Computed values

We ran SevenNet-0 (machine-learned potential) on orthorhombic Ca₂Rh₃Ni₂B₄ (Fmmm) and found that its formation energy is -0.54 eV per atom.
When HgAl2PbBr4 (C2/m) is calculated with PET-OMat-S (machine-learned potential), the formation energy is -0.58 eV per atom.
When Ta2VSi6 (C222) is calculated with HSE06 (remark: doubtful: it includes the strain energy of another functional's geometry), the formation energy is -0.52 eV per atom.
When orthorhombic BaLaNi₂Ru₂Ge₄ (C222) is calculated with r²SCAN, the formation energy is -0.56 eV per atom.
When tetragonal LuRh₂PtB (P4/mmm) is calculated with r²SCAN, the formation energy is -0.92 eV per atom.
When rhombohedral GaAl₄AsSb₄ (R3m) is calculated with PBEsol, the formation energy is -0.14 eV per atom.
When monoclinic CdZn₃S₃Te (Cm) is calculated with HSE06, the formation energy is -0.75 eV per atom.
When rhombohedral CaLa₂SnO₆ (R3) is calculated with LDA, the formation energy is -3.24 eV per atom.
In the lab, SiO2 (Cc) shows a formation enthalpy of -907.4 kJ/mol, or -3.135 eV/atom (298.15 K, assessed thermochemical data). When monoclinic silicon(IV) oxide (Cc) is calculated with HSE06 (remark: doubtful: it includes the strain energy of another functional's geometry), the formation energy is -2.98 eV per atom.
When tetragonal LaPdSn₂Si (I4mm) is calculated with rev-vdW-DF2, the formation energy is -0.52 eV per atom.
When tetragonal RuCu₂Al₃ (P4/mmm) is calculated with PET-OMat-S (machine-learned potential), the formation energy is -0.42 eV per atom.
When Ga3BNP3 (Cm) is calculated with r²SCAN, the formation energy is -0.26 eV per atom.
When monoclinic Ba₃Mg₂As₄ (C2/m) is calculated with PET-OMAD-S+D3(BJ) (machine-learned potential), the formation energy is -1.00 eV per atom.
When Ru6Zn2SiGe3 (I4mm) is calculated with vdW-DF-cx (remark: doubtful: it includes the strain energy of another functional's geometry), the formation energy is -0.23 eV per atom.
Measurements on WO3 (P21/c) find a formation enthalpy of -842.9 kJ/mol. When tetragonal tungstia (P4/ncc) is calculated with AM05, the formation energy is -2.26 eV per atom.
We ran r²SCAN on tetragonal ScZrV₂Sb₂ (I4mm) and found that its formation energy is -0.59 eV per atom.